Computed values

## Ag4Ga3Ru(SO4)8 (C2/m)
r2SCANh results
computed band gap: 1.97 eV

## Ag16Ga7B8AsS32 (I-4)
r2SCANh results
computed band gap: 2.06 eV

## Cs16ClF15 (Fm-3m)
DFT-HSE06 results
computed band gap: 7.65 eV

## BiPtS (P213)
r2SCAN+rVV10 results
computed band gap: 0.00 eV

## cubic VFeSb
DFT-HSE06 results
computed band gap: 0.00 eV

## K4ZnAs2 (R-3m)
HSE06+D3 results
computed band gap: 1.52 eV

## thallium gallium telluride (I4/mcm)
DFT-HSE06 results
computed band gap: 0.90 eV
experiment: band gap 0.84 eV (thermal gap from electrical transport)

## Ag7CuMg16Al8Te32 (I-42m)
HSEsol results
computed band gap: 2.59 eV